First-principles data

TiNbMo₂ intermetallic (P2/m, No. 10)
functional: MACE-MPA-0 (machine-learned potential)
V/N: 16.4 Å3/atom

indium aluminum phosphide (InAl₂P₃) (Imm2, No. 44)
functional: PBEsol+D3(BJ)
V/N: 21.6 Å3/atom

V (Im-3m)
functional: DFT (LDA)
V/N: 12.6 Å3/atom
expt.: volume 13.83 Å³/atom (diffraction)

spinel zinc aluminum selenide
functional: DFT-PBEsol
V/N: 21.0 Å3/atom
expt.: ZnAl2Se4 (I-4): volume 23.58 Å³/atom (diffraction)

In2PN (P-4m2)
functional: PBE+D3
V/N: 20.7 Å3/atom

3R-copper aluminum oxide, under an applied pressure of 2 GPa
functional: rigid-ion Morse (force field)
V/N: 9.7 Å3/atom
expt.: CuAlO2 (R-3m) at ambient pressure: volume 10.04 Å³/atom (diffraction)

zinc telluride, biaxial ε_∥ = +1%, (111) plane
functional: bond-order (force field)
V/N: 27.7 Å3/atom
expt.: unstrained ZnTe (F-43m): volume 28.08 Å³/atom (diffraction)

zirconium silicide (Zr₃Si) (Pm3̄m, No. 221)
functional: revPBE
V/N: 20.3 Å3/atom

elpasolite Br₆Cs₂NaY
functional: DFT-r2SCAN
V/N: 36.4 Å3/atom
expt.: volume 36.12 Å³/atom (diffraction)

AlB2-type zirconium diboride
functional: PET-OMat-S (machine-learned potential)
V/N: 10.3 Å3/atom
expt.: volume 10.18 Å³/atom (diffraction)

rock-salt BaSe (Fm-3m), -1% biaxial strain in the (001) plane
functional: DFT-PBEsol
V/N: 34.7 Å3/atom
expt.: unstrained BaSe (Fm-3m): volume 35.94 Å³/atom (diffraction)

infinite-layer CaCuO₂, under an applied pressure of 20 GPa
functional: DFT-r2SCAN
V/N: 10.3 Å3/atom

face-centered cubic titanium
functional: MACE-MPA-0 (machine-learned potential)
V/N: 17.4 Å3/atom
expt.: Ti (P63/mmc): volume 17.66 Å³/atom (diffraction)

delafossite CuGaO2 (R-3m), +1.2% uniaxial strain along [0001]
functional: DFT-PBEsol
V/N: 11.0 Å3/atom
expt.: unstrained CuGaO2 (R-3m): volume 11.32 Å³/atom (diffraction)

cadmium telluride
functional: DFT-PBEsol
V/N: 34.2 Å3/atom
expt.: volume 34.01 Å³/atom (diffraction)

tin (P6₃/mmc, No. 194)
functional: PET-OMAD-S (machine-learned potential)
V/N: 34.8 Å3/atom
expt.: Sn (I41/amd): volume 27.06 Å³/atom (298 K, diffraction)

ordered Mg₀.₇₅Cd₀.₂₅Ag (Im3̄m, No. 229)
functional: DFT-PBE
V/N: 18.8 Å3/atom

B6O (R-3m), -2% biaxial strain in the (0001) plane
functional: LAK
V/N: 7.1 Å3/atom
expt.: unstrained B6O (R-3m): volume 7.37 Å³/atom (diffraction)

aluminum
functional: DFT-PBEsol
V/N: 16.2 Å3/atom
expt.: volume 16.60 Å³/atom (diffraction)

TaWN (P3m1)
functional: WC
V/N: 12.7 Å3/atom

AlGaN2 (I-42d)
functional: PET-OMAD-S (machine-learned potential)
V/N: 10.9 Å3/atom

ordered Hg₀.₅Cd₀.₅Te (P4̄m2, No. 115)
functional: DFT-PBE
V/N: 36.3 Å3/atom

lutetium gold germanide (LuAuGe) (P6₃mc, No. 186)
functional: DFT (LDA)
V/N: 19.0 Å3/atom
expt.: volume 19.68 Å³/atom (diffraction)

zincblende Si₀.₅Ge₀.₅
functional: PET-OMAD-S (machine-learned potential)
V/N: 21.2 Å3/atom

magnesium sulfide (F4̄3m, No. 216)
functional: PET-OMAD-S (machine-learned potential)
V/N: 22.5 Å3/atom
expt.: MgS (Fm-3m): volume 17.61 Å³/atom (diffraction)

body-centered cubic potassium, uniaxial strain ε = -2% along [110]
functional: DFT (LDA)
V/N: 58.3 Å3/atom
expt.: unstrained K (Im-3m): volume 71.77 Å³/atom (66 K, diffraction)

ordered Hf₀.₅Zr₀.₅N (R3m, No. 160)
functional: DFT-PBEsol
V/N: 14.7 Å3/atom

hafnium magnesium boride (Hf₂MgB₆) (R3̄m, No. 166)
functional: DFT-PBE
V/N: 9.9 Å3/atom

Ta3HfC4 (P4/mmm)
functional: PET-OMAD-S (machine-learned potential)
V/N: 11.2 Å3/atom

NaN3 (R-3m), at 6 GPa
functional: DFT-r2SCAN
V/N: 12.2 Å3/atom

potassium zinc phosphide (K₄ZnP₂) (R3̄m, No. 166)
functional: DFT-PBEsol
V/N: 33.3 Å3/atom
expt.: volume 34.53 Å³/atom (diffraction)

antifluorite magnesium stannide
functional: DFT-PBEsol
V/N: 25.6 Å3/atom
expt.: volume 25.80 Å³/atom (diffraction)